First-principles data

Zn3SSeTe [P3m1, #156] / GW (G0W0@PBE) / calculated bandgap 0.84 eV
Si2GeO6 [C2, #5] / PBE0@PBE / calculated bandgap 7.27 eV
Cd2SeTe [P3m1, #156] / r2SCAN meta-GGA / calculated bandgap 0.67 eV
α-lithium nitride, [0001] axis strained by +1%, remaining dimensions unchanged / r2SCAN meta-GGA / calculated bandgap 1.35 eV [lab value: unstrained Li3N (P6/mmm): band gap = 2.2 eV (300 K)]
HfZrMo2N4 [Pmm2], on the lattice of HfZrTi2N4 / DFT (PBEsol) / calculated bandgap 0.00 eV
AlGa6InN8 [Pm, #6] / DFT (PBEsol) / calculated bandgap 1.46 eV
Zr4Al3C6 [P63/mmc] / SCAN / calculated bandgap 0.00 eV
hcp ruthenium metal [P63/mmc, #194], pressure: 4 GPa / PBEsol+SOC / calculated bandgap 0.00 eV [lab value: Ru (P63/mmc) at ambient pressure: band gap = 0 eV (a metal, no gap)]
AlScYN3 [P3m1, #156], (10-10) in-plane biaxial strain of -2.4% / DFT (PBE) / calculated bandgap 0.22 eV
GaLi3K2O4 [P21/c, #14], (001) in-plane biaxial strain of +1.6%, no out-of-plane cell relaxation / HSE06@PBE / calculated bandgap 4.92 eV
W4S5Se3 [Cm, #8], Cm ordering, 25% unlike pairs / r2SCAN+D3(BJ) / calculated bandgap 1.01 eV
BiCuH4 [Cmmm, #65] / rev-vdW-DF2 / calculated bandgap 0.00 eV
tetragonal AuCsI3, (100) in-plane biaxial strain of +2.4% / r2SCAN meta-GGA / calculated bandgap 0.85 eV [lab value: unstrained AuCsI3 (distorted perovskite, I4/mmm): optical gap = 1.31 eV (optical reflectivity)]
GeSi3 [P-4m2] / GW (G0W0@PBE) / calculated bandgap 0.87 eV
NaCl-type rubidium iodide / GW (G0W0@PBE) / calculated bandgap 5.98 eV [lab value: optical gap = 5.7 eV (lowest absorption peak)]
AlGa5P6 [C222, #21], (001) in-plane biaxial strain of -1.2% / HSE06@PBE / calculated bandgap 2.15 eV
Al2CuAgSe4 [I-4, #82] / DFT (PBEsol) / calculated bandgap 0.92 eV
Li3PS4 [I-42m], +1.5% biaxial strain in the (110) plane / GLLB-SC / calculated bandgap 4.86 eV
TaMoP2Cl2 [P-6m2] / PBE+D3(BJ) / calculated bandgap 0.00 eV
VTaTi2S8 [Cmm2, #35], (100) in-plane biaxial strain of +1.5% / DFT (PBE) / calculated bandgap 0.00 eV
Bi2Mg2Sr [P-3m1, #164] / r2SCAN+D3(BJ) / calculated bandgap 1.14 eV
GaAl3Sb4 [P-43m, #215] / DFT (PBEsol) / calculated bandgap 0.42 eV
SnTiPb2O6 [P4/mmm, #123], fixed Ba2TiSnO6 cell / HSE06 hybrid DFT / calculated bandgap 3.09 eV
YBCO (YBa2Cu3O7), +2% uniaxial strain along [100] / DFT (PBEsol) / calculated bandgap 0.00 eV